Calculations on C₁₄N₂H₆SeS (#1) (at 4.5 GPa) with r2SCAN+D3(BJ) yield an a of 3.484 Å, a cell parameter along the b axis of 5.483 Å, a cell length c of 11.89 Å, a ρ_calc of 2.319 g/cm³, a nearest-neighbor distance averaged over all atoms of 1.250 Å and a minimum first-shell distance around Se of 1.855 Å.
With GGA-PBEsol, we obtain for RuNi₂Pt₂Pd (#119) an a of 3.720 Å, a cell length c of 22.88 Å, a ρ_calc of 15.00 g/cm³ and a nearest-neighbor distance averaged over all atoms of 2.626 Å.
Calculations on MnPd₂Co (#139) with GGA-PBEsol yield an a of 3.799 Å, a cell length c of 7.388 Å, a ρ_calc of 10.18 g/cm³ and a nearest-neighbor distance averaged over all atoms of 2.649 Å.
Calculations on ordered Hf₀.₂₅Zr₀.₇₅N (#12) with r²SCAN yield an a of 10.72 Å, a cell parameter along the b axis of 3.227 Å, a cell length c of 5.601 Å, a ρ_calc of 8.844 g/cm³, a nearest-neighbor distance averaged over all atoms of 2.256 Å and a lattice angle β of the conventional cell of 100.0 deg.
With GGA-PBEsol, we obtain for V₅MnFe₄ (#123) (+3% biaxial strain in the (001) plane) an a of 2.923 Å, a cell length c of 13.73 Å, a ρ_calc of 7.547 g/cm³, a nearest-neighbor distance averaged over all atoms of 2.478 Å, a minimum first-shell distance around Fe of 2.476 Å and a distance from Fe to its farthest first-shell neighbor of 2.494 Å.
Calculations on SnPtSe₄ (#12) with r2SCAN+rVV10 (remark: doubtful: two programs disagree under rev-vdW-DF2) yield an a of 11.83 Å.
As measured, CHN (phase I (tetragonal, high-temperature), I4mm) at ambient pressure has a = 4.63, c = 4.34 Å (diffraction). With HSE06+D3, we obtain for tetragonal CHN (#107) (at 2 GPa) an a of 4.043 Å, a cell length c of 4.189 Å, a ρ_calc of 1.311 g/cm³, a nearest-neighbor distance averaged over all atoms of 1.105 Å, a minimum first-shell distance around C of 1.083 Å and a distance from C to its farthest first-shell neighbor of 1.149 Å.
Calculations on HfGeSi₂O₈ (#143) with r²SCAN yield an a of 5.279 Å, a cell length c of 9.248 Å, a ρ_calc of 3.239 g/cm³ and a nearest-neighbor distance averaged over all atoms of 1.650 Å.
Calculations on UPtSn (P-62m) with GGA-PBEsol yield an a of 7.301 Å, a cell length c of 4.144 Å, a ρ_calc of 14.37 g/cm³, a nearest-neighbor distance averaged over all atoms of 2.854 Å, a minimum first-shell distance around Sn of 2.769 Å and a distance from Sn to its farthest first-shell neighbor of 2.781 Å.
Calculations on SrAg₄Sn (#216) with GGA-PBEsol yield an a of 7.917 Å, a ρ_calc of 8.537 g/cm³ and a nearest-neighbor distance averaged over all atoms of 2.959 Å.
Calculations on Ni₂PdSn₂ (#156) with r²SCAN yield an a of 4.228 Å, a cell length c of 5.268 Å, a ρ_calc of 9.392 g/cm³, a nearest-neighbor distance averaged over all atoms of 2.546 Å, a minimum first-shell distance around Sn of 2.445 Å and a distance from Sn to its farthest first-shell neighbor of 2.873 Å.
With r²SCAN, we obtain for Cs₃O₄F (#139) (at 4 GPa) an a of 4.145 Å, a cell length c of 19.76 Å, a ρ_calc of 4.710 g/cm³, a nearest-neighbor distance averaged over all atoms of 2.066 Å, a minimum first-shell distance around O of 1.335 Å and a distance from O to its farthest first-shell neighbor of 1.335 Å.
Measurements on BaWO4 (I41/a) find a = 5.614, c = 12.715 Å (tetragonal) and a density of 6.4 g/cm³ (tetragonal). With HSE, we obtain for tetragonal barium tungsten oxide an a of 5.659 Å, a cell length c of 12.72 Å, a ρ_calc of 6.279 g/cm³, a nearest-neighbor distance averaged over all atoms of 1.945 Å, a minimum first-shell distance around W of 1.783 Å and a distance from W to its farthest first-shell neighbor of 1.783 Å.
Calculations on Hf₃Ti₂In₃ (#71) with r²SCAN yield an a of 4.163 Å, a cell parameter along the b axis of 4.311 Å, a cell length c of 18.18 Å, a ρ_calc of 9.931 g/cm³, a nearest-neighbor distance averaged over all atoms of 2.972 Å and a minimum first-shell distance around Hf of 2.996 Å.
With r²SCAN, we obtain for PtNi₇ (#187) (+2.4% biaxial strain in the (0001) plane) an a of 5.138 Å, a cell length c of 4.048 Å, a ρ_calc of 10.87 g/cm³, a nearest-neighbor distance averaged over all atoms of 2.500 Å, a minimum first-shell distance around Pt of 2.537 Å and a distance from Pt to its farthest first-shell neighbor of 2.569 Å.
Measurements on unstrained Ba2IrO4 (K2NiF4-type layered perovskite, tetragonal, I4/mmm) find a = 4.03, c = 13.333 Å. Calculations on Ba₂IrO₄ (#139) (+2% biaxial strain in the (001) plane) with r²SCAN yield an a of 4.103 Å, a cell length c of 13.19 Å, a ρ_calc of 7.938 g/cm³, a nearest-neighbor distance averaged over all atoms of 2.220 Å, a minimum first-shell distance around O of 2.052 Å and a distance from O to its farthest first-shell neighbor of 2.055 Å.
Calculations on ZrHfSnSe₆ (#156) with r2SCAN+rVV10 yield an a of 3.791 Å, a cell length c of 18.66 Å, a ρ_calc of 6.164 g/cm³ and a nearest-neighbor distance averaged over all atoms of 2.691 Å.
With r²SCAN, we obtain for Ta₆CrMo₅ (#71) (+3% biaxial strain in the (010) plane) an a of 4.653 Å, a cell parameter along the b axis of 6.245 Å, a cell length c of 13.98 Å, a ρ_calc of 13.22 g/cm³, a nearest-neighbor distance averaged over all atoms of 2.786 Å and a minimum first-shell distance around Cr of 2.779 Å.
With r²SCAN, we obtain for Ta₆Ni₇ (#166) an a of 4.828 Å, a cell length c of 26.28 Å, a ρ_calc of 14.05 g/cm³ and a nearest-neighbor distance averaged over all atoms of 2.526 Å.
When unstrained Ba4Ta2O9 (P63/m) is measured, a = 6.189, c = 16.128 Å (diffraction). With r²SCAN, we obtain for 6H-Ba₄Ta₂O₉ (#176) (+2.4% uniaxial strain along [1-100]) an a of 6.194 Å, a cell length c of 16.38 Å, a ρ_calc of 6.547 g/cm³, a nearest-neighbor distance averaged over all atoms of 2.152 Å, a minimum first-shell distance around Ta of 1.892 Å and a distance from Ta to its farthest first-shell neighbor of 1.898 Å.
With HSE06+D3, we obtain for ordered LaBiO₂I₁.₅Br₀.₅ (#107) an a of 5.709 Å, a cell length c of 18.59 Å, a ρ_calc of 6.692 g/cm³ and a nearest-neighbor distance averaged over all atoms of 2.690 Å.
Calculations on ScGa3Al3N7 (Cm) with r²SCAN yield an a of 10.55 Å, a cell parameter along the b axis of 3.177 Å, a cell length c of 9.556 Å, a ρ_calc of 4.512 g/cm³, a nearest-neighbor distance averaged over all atoms of 1.916 Å and a lattice angle β of the conventional cell of 95.47 deg.
Calculations on ZrRuMnAl (F-43m) with GGA-PBEsol yield an a of 6.180 Å, a ρ_calc of 7.715 g/cm³, a nearest-neighbor distance averaged over all atoms of 2.676 Å, a minimum first-shell distance around Al of 2.676 Å and a distance from Al to its farthest first-shell neighbor of 2.676 Å.
Calculations on Mg3Cd2Zn3O8 (Cm) (at 12 GPa) with r²SCAN yield an a of 21.92 Å, a cell parameter along the b axis of 3.226 Å, a cell length c of 5.572 Å, a ρ_calc of 5.418 g/cm³, a nearest-neighbor distance averaged over all atoms of 1.943 Å and a minimum first-shell distance around Zn of 1.914 Å.